DFT results

crystal; space group; functional; volume [Å³/atom]; expt.
scheelite-type CaMoO4; I41/a; PET-OMAD-S (machine-learned potential); 12.8; volume 12.98 Å³/atom (diffraction)